First-principles data

In the lab, unstrained In2Ge2O7 (C2/m) shows a volume of 12.54 Å³/atom (diffraction). According to DFT (PBE), thortveitite-type In2Ge2O7 [C2/m] (+3.6% biaxial strain in the (010) plane) has a cell volume per atom of 13.9 Å3/atom.